DFT results

Compound  Symmetry  Case  Method  Result  expt.
Ge<sub>2</sub>SbTe<sub>2</sub>  R3m, no. 160  temperature: 300, bands: hse06, carriers: electrons, doping: 19  AMSET without the carriers' screening of phonons (r2SCAN's bands fitted to HSE06's, with spin-orbit coupling)  polar optical phonon scattering rate of electrons in the pure crystal at 300 K 9.4 per ps; AMSET thermopower at n = 10¹⁹ cm⁻³ and T = 300 K -207 μV/K  -
BiNbO4  C2/c  -  r2SCAN+rVV10  volume 13 Å3/atom  BiNbO4 (P-1): volume 13.55 Å³/atom (diffraction)
Ta<sub>5</sub>AlGe<sub>2</sub>  I4/mcm, no. 140  wavelength: 1240, thickness: 10  r2SCAN, from the optical spectrum  intraband plasma frequency 2.47 eV  -
Na<sub>3</sub>Se<sub>4</sub>  Pm, no. 6  -  r2SCAN+rVV10  G-modulus 10 GPa; elastic modulus (E) 27 GPa  -
2H-WTe<sub>2</sub>  -  -  r2SCAN+rVV10  bulk modulus K 41 GPa  -
GdB<sub>3</sub>O<sub>6</sub>  P-6c2, no. 188  -  r2SCAN meta-GGA  total magnetic moment per atom 0.0 μB per atom  -
Tm<sub>2</sub>CdO<sub>2</sub>Cl<sub>4</sub>  P-3m1, no. 164  temperature: 300  Boltzmann equation in r2SCAN+D4  lattice thermal conductivity anisotropy κ<sub>max</sub>/κ<sub>min</sub> at 300 K (dispersion-corrected r2SCAN) 25.3; r2SCAN+vdW average phonon linewidth-to-frequency ratio at 300 K 2.2 %; fraction of the phonon thermal conductivity carried by interband tunneling at 300 K (r2SCAN BTE) 2.00 %  -
BiZnAlSe<sub>4</sub>  P4/nnc, no. 126  -  HSE06 hybrid DFT  calculated minimum direct energy gap 1.13 eV  -
β-V<sub>2</sub>O<sub>5</sub>  -  -  r2SCAN+U+rVV10  G-modulus 48 GPa; elastic modulus (E) 116 GPa  -
Zn<sub>2</sub>CoO<sub>3</sub>  Imm2, no. 44  -  r2SCAN meta-GGA  bulk modulus K 150 GPa  -
Sc<sub>7</sub>S<sub>8</sub>  Fm-3m, no. 225  -  r2SCAN meta-GGA  total magnetic moment per atom 0.0 μB per atom  -
η′-Cu<sub>6</sub>Sn<sub>5</sub>  -  -  r2SCAN meta-GGA  total magnetic moment per atom 0.0 μB per atom  -
NiGaGe  F-43m  spin-orbit: if heavy  r2SCAN meta-GGA  ρ(300 K) for 8 nm × 8 nm wire (r2SCAN, SOC-corrected where applicable) 17.8 μΩ·cm  -
CaSnSe2  R-3m  -  HSE06 hybrid DFT  volume 27 Å3/atom  -
(10-10)-oriented TiTaReOs surface  R-3m, no. 166  -  r2SCAN meta-GGA  electron work function 4.0 eV  -
ReB<sub>3</sub>  P-6m2, no. 187  -  Meep, on r2SCAN  contrast of the reticle's dense line/space pattern 98.8 %; two-pitch best-focus delta of the mask 6.2 nm  -